crystal  space group  case  functional  remark  theoretical lowest direct bandgap [eV]  lab value
tetragonal ordered In0.5Al0.5P  P-4m2, tetragonal  +0.5% uniaxial strain along [110]  DFT-PBE  -  1.558  In0.5Al0.5P (alloy, F-43m): smallest direct gap 2.61 eV (film, 6e+17 carriers per cm³, p-type cladding layer in laser structure, photoreflectance)
trigonal MgCd2Zn3Se6  P31m, trigonal  +2.4% uniaxial strain along [1-100]  DFT (LDA)  -  0.929  -
rhombohedral KSbN2O8  R-3, rhombohedral  -1.5% biaxial strain in the (0001) plane  DFT-PBE  -  2.496  -
tetragonal KNbO2S  P4mm, tetragonal  +4.5% biaxial strain in the (001) plane, other dimensions held  PW91  -  1.907  -
monoclinic Na2H2OTe  Pm, monoclinic  -3% uniaxial strain along [010], other dimensions held  DFT-PBEsol  -  1.353  -
tetragonal Al3PAs2  I-4m2, tetragonal  -  DFT-HSE06  -  2.536  -
W2MoS3Se3  Cm  -0.8% biaxial strain in the (001) plane  GFN1-xTB (tight binding)  -  1.715  -
2H-MoSSe  P63mc, hexagonal  at 1 GPa  r2SCAN+D3(BJ)  -  1.653  -
orthorhombic NaAuClI  Pmm2, orthorhombic  -  r2SCAN+rVV10  -  1.565  -
orthorhombic bismuth tantalate (BiTaO4)  Cmmm, orthorhombic  started as Cmmm  TPSS  -  1.808  BiTaO4 (P-1): band gap 2.77 eV (powder, UV-visible diffuse reflectance)
tetragonal ordered Sc0.5Al0.5N  P4/mmm, tetragonal  -  GW (G0W0 from LDA)  -  1.728  -
InGa2AlO6  Cm  at 9 GPa  DFT (LDA)  -  2.288  -
tetragonal ordered InP0.5As0.5  P-4m2, tetragonal  at 2 GPa  DFT-PBE  doubtful: the gap is so narrow that the bands may be crossed or inverted  0.094  -
Al7Ga2P3As6  Cm  -3% uniaxial strain along [100]  PBE+D3(BJ)  -  1.626  -
hexagonal TlScS2  P63/mmc, hexagonal  +1% biaxial strain in the (0001) plane  GW (G0W0 from PBEsol)  -  2.930  -
tetragonal Na3CuO3  P42/mnm, tetragonal  -  B3LYP  -  3.067  -
trigonal ordered Hg0.5Zn0.5S  P3m1, trigonal  -  DFT-HSE06  -  1.369  -
baddeleyite (zirconium oxide)  -  -  GW (G0W0 from PBEsol)  -  5.268  smallest direct gap 5.3 eV (monoclinic, electron energy loss spectroscopy)
hexagonal LiRuN  P63mc, hexagonal  +2.4% biaxial strain in the (0001) plane, other dimensions held  DFT-PBE  -  0.940  -
orthorhombic BaPbTi2O6  Amm2, orthorhombic  -0.75% biaxial strain in the (001) plane  DFT-PBEsol  -  2.431  -
monoclinic ordered Ta0.5Nb0.5BiO5  Pm, monoclinic  on the lattice of TaNbV2O10  DFT-PBEsol  -  1.019  -
trigonal ordered CuIn0.5Al0.5O2  P-3m1, trigonal  -0.5% uniaxial strain along [0001]  DFT-HSE06  -  3.214  -
fluorite-type SrCl2  Fm-3m  -  DFT-r2SCAN  -  5.988  band gap 7.5 eV (Cl K and L2)
alpha-lithium gallium oxide  -  -  GW (G0W0 from PBEsol)  -  6.889  LiGaO2 (Pna21): band gap 5.2 eV
GaS  R3m  -  DFT-PBE  -  1.639  GaS (P63/mmc): smallest direct gap 2.92 eV (modulated reflectance at room temperature)
anatase TiO2  I41/amd  -  GW (G0W0 from PBEsol)  -  3.960  smallest direct gap 3.5 eV (anatase)
α-Al2O3  R-3c  -  DFT-HSE06  -  7.957  band gap 8.8 eV (α, 300 K)
rhombohedral lithium hydrogen difluoride (LiHF2)  R-3m, rhombohedral  -  HSE06@PBE  -  10.28  -
trigonal Sn3STe2  P-3m1, trigonal  on the lattice of Pb3STe2  DFT-PBE  doubtful: the gap is so narrow that the bands may be crossed or inverted  0.127  -
beta-silicon nitride  -  +1.6% uniaxial strain along [0001]  DFT-PBEsol  -  4.094  unstrained Si3N4 (Fd-3m): band gap 5.05 eV
monoclinic ZnC2Se2  Pc, monoclinic  +1.2% biaxial strain in the (010) plane  MS2  doubtful: the gap is so narrow that the bands may be crossed or inverted  0.240  -
Sr2HfZrO6  P4mm  -  DFT-r2SCAN  -  4.161  -